DFT results

zinc-blende CdTe [F-43m], on the r2SCAN+rVV10 structure
functional: G0W0 from r²SCAN
calculated minimum direct band gap: 1.80 eV
expt.: band gap = 1.56 eV (zincblende, 300 K)

defect chalcopyrite mercury indium selenide
functional: HSE06
unit-cell edge length a: 5.959 Å
lattice parameter c: 11.699 Å
expt.: a = 5.764, c = 11.8 Å

CrB-type scandium monosilicide
functional: PBE
cell length b: 9.910 Å
lattice parameter c: 3.669 Å
expt.: a = 3.988, b = 9.882, c = 3.659 Å (powder, experimental cell quoted from ICSD 42946, on the paper's own axes)

ScSI [Pmmn, No. 59]
functional: r2SCAN
E_f: -1.88 eV per atom

columbite magnesium niobate
functional: BLYP
cell volume per atom: 12.0 Å³ per atom
expt.: volume = 11.31 Å³/atom (diffraction)

europium diselenide (EuSe2) [I4/mcm, No. 140]
functional: rev-vdW-DF2
E_f: -1.43 eV per atom

Sr2Nb2O7 [Cmc21]
functional: PBE+D3
ε_s: 52.0
expt.: static permittivity = 42 (at 100 kHz)

Pb5S2I6 [C2/m, No. 12], r2SCAN+rVV10 optimized structure
functional: DD-RSH-CAM with spin-orbit coupling
calculated minimum direct band gap: 2.31 eV
expt.: optical gap = 2.0 eV (single crystal, 298 K, approximate value, reflectance)